DFT results

Q: What does MACE-MPA-0 (machine-learned potential) give for TiCrP in P-62m?
A: The V/N is 12.8 Å³/atom.
Experiment gives it a volume of 12.96 Å³/atom (diffraction).

Task: estimate the DFT-PBEsol result for LaMnP₂ in R-3m.
Answer: enthalpy of formation -0.90 eV atom⁻¹

Q: What does PET-MAD-S 1.6 (machine-learned potential) give for WMoRu₅Ag in Amm2?
A: The wavenumber of the lowest-lying optical phonon at the Brillouin zone centre (negative if imaginary) is 92.21 cm⁻¹.

Task: estimate the PET-OMat-S (machine-learned potential) result for Pt6InSb in P4/mmm.
Answer: enthalpy of formation -0.29 eV atom⁻¹

Q: What does rSCAN give for rock salt TaC in Fm-3m?
A: The V/N is 11.1 Å³/atom.
Experimentally, it has a volume of 11.04 Å³/atom (diffraction).

Task: estimate the HSE06+D3(BJ) result for C₉H₅F₃MoO₃ in P1.
Answer: V/N 12.1 Å³/atom
Experimentally, C9H5F3MoO3 (P1) has a volume of 12.06 Å³/atom (123 K, diffraction).

Q: What does hybrid DFT (HSE06) give for CO₂ in Cmce (remark: doubtful: it includes the strain energy of another functional's geometry)?
A: The enthalpy of formation is -1.33 eV atom⁻¹.

Task: estimate the hybrid DFT (HSE06) result for ordered GeS₀.₄Se₁.₆ in C2/m (lattice parameters set to Sn₅S₂Se₈ values).
Answer: theoretical minimum vertical band gap 0.726 eV

Task: estimate the hybrid DFT (HSE06) result for Nb4WCr3N4 in Amm2 (+1% uniaxial strain along [100]).
Answer: theoretical bandgap 0.00 eV

Q: What does PBEsol+SOC give for HfPdCu in I4mm?
A: The theoretical bandgap is 0.00 eV.

Task: estimate the DFT-PBEsol result for NbFe3 in Pm-3m (on the lattice of VFe3).
Answer: bulk modulus B0 373 GPa

Q: What does DFT (LDA) give for KAuCl₄ in P2₁/c?
A: The conduction-band effective mass is 0.64 m0.

Q: What does HSEsol give for AlB2-type CrB₂ in P6/mmm ((0001)-plane biaxial strain: +2%)?
A: The DOS near EF (about ±0.2 eV) is 0.176 states/eV per atom, the degree of spin polarisation around EF is 10.09 % and the largest single-site spin moment (m_max) is 2.408 μB.
As measured, unstrained CrB2 (hexagonal C32 (AlB2-type), P6/mmm) has an ordered moment of 0.5 μB (single crystal, for Cr, neutron scattering).

Q: What does DFT (r2SCAN) give for Pd₃Se₄ in C2/m (uniaxial ε_[100] = -1.5%, ε⊥ = 0)?
A: The DOS near EF (about ±0.2 eV) is 0.443 states/eV per atom.

Q: What does mBEEF give for Pb₂ErSbO₆ in Fm-3m?
A: The theoretical bandgap is 0.00 eV.

Q: What does hybrid DFT (HSE06) give for MgFeCl₆ in R-3 (alternating spin-up and spin-down (10-10) planes)?
A: The magnetization M is 0.00 Bohr magnetons per atom.

Task: estimate the PBEsol+D3(BJ) result for C₅H₅ClIAs in P2₁/m (pressure: 2 GPa).
Answer: theoretical bandgap 2.36 eV

Task: estimate the SevenNet-l3i5 (machine-learned potential) result for Pt₂Fe₅Pd₃ in P2/m.
Answer: V/N 13.9 Å³/atom

Task: estimate the DFT (r2SCAN) result for Ag ((111)-plane biaxial strain: -0.75%) (remark: doubtful: the k-mesh, or the interpolation on it, may be too coarse).
Answer: strain energy 1.006 meV/atom and average of the two in-plane principal stresses (tension taken as positive) -1.416 GPa

Task: estimate the DFT (r2SCAN) result for ZrS in P-62m.
Answer: stiffness matrix element C33 230.6 GPa, stiffness matrix element C44 76.38 GPa, ν (Hill average) 0.301, longitudinal wave velocity of the polycrystalline aggregate 6.210 km s⁻¹, vt (polycrystal) 3.314 km s⁻¹ and θD from elastic constants 407.2 K

Q: What does hybrid DFT (HSE06) give for KNbO₃ in Pm-3m?
A: The conduction-band effective mass is 0.40 m0.

Q: What does DFT (r2SCAN) give for Zr₂PtNiSi₄ in Cmc2₁ (50% unlike-species pairs, Cmc21 ordering)?
A: The DOS near EF (about ±0.4 eV) is 0.457 states/eV per atom and the energy relative to the ordered Pm structure is -10.99 meV/atom.

Q: What does DFT-PBEsol give for AgGaTe2 in I-42d (+1% uniaxial strain along [110])?
A: The strain energy is 0.451 meV/atom and the σ_uniaxial (tensile > 0) is 0.501 GPa.

Task: estimate the optB88-vdW result for Zr₆CrAs₂ in P-62m.
Answer: DOS near EF (about ±0.2 eV) 0.869 states/eV per atom